Calculated properties

At the PET-OMat-S (machine-learned potential) level, the scandium gallium nitride Sc2GaN3 [I4/mmm, no. 139] (-1.2% [001] uniaxial strain) (remark: without LO-TO splitting) shows a highest zone-center phonon frequency of 670 cm-1.
According to PET-MAD-S 1.6 (machine-learned potential), wurtzite ZnO [P63mc] (remark: without LO-TO splitting) has a highest zone-center phonon frequency of 545 cm-1. In the lab, it shows a highest zone-centre phonon of 551.7 cm⁻¹ (single crystal, 10 K, inelastic neutron scattering).